Calculated properties

1T-S₂Ti, isolated sheet, 3L; rev-vdW-DF2; calculated energy gap 0.0 eV; vs experiment: S2Ti (P-3m1): band gap = 1.0 eV (film, 1 layer, ARPES)
IrLaO₆Sb [P312, no. 149], (112̄0)-oriented surface, 10.6-Å-thick slab; DFT-HSE06; calculated energy gap 0.4 eV
orthorhombic BW, (100)-oriented surface, 4.7-Å-thick slab; DFT-r2SCAN; calculated energy gap 0.0 eV; vs experiment: bulk BW (β, orthorhombic Bf CrB-type, Cmcm): band gap = 0 eV (metallic, no gap)
CsLiMgS2 [I-4m2]; DFT-HSE06; calculated energy gap 4.3 eV
Se₆TiVZr [Cm, no. 8]; HSE06+D3(BJ); calculated energy gap 0.0 eV
Cu₂GeSTe₂ [Imm2, no. 44], (100)-oriented surface, 4.2-Å-thick slab; DFT-HSE06; calculated energy gap 1.6 eV
MoS₄Ta [Pc, no. 7], isolated sheet, 1L; r2SCAN+SOC; calculated energy gap 0.0 eV
MoSi₂Ta₂ [P4/mbm, no. 127]; PBEsol+DMFT; calculated energy gap 0.0 eV
Au₇Pd₅, (100) surface slab, film thickness ca. 13 Å, Miller–Bravais indices {10-12} in the underlying hexagonal lattice; HISS; calculated energy gap 0.0 eV
Co₄Ga₃Mg [R3̄m, no. 166]; DFT-HSE06; calculated energy gap 0.0 eV
GaIr₂SiY [P4/nmm, no. 129]; DFT-HSE06; calculated energy gap 0.0 eV
Ag₄AuCuTe₈V₂ [I4̄m2, no. 119]; BEEF-vdW; calculated energy gap 0.4 eV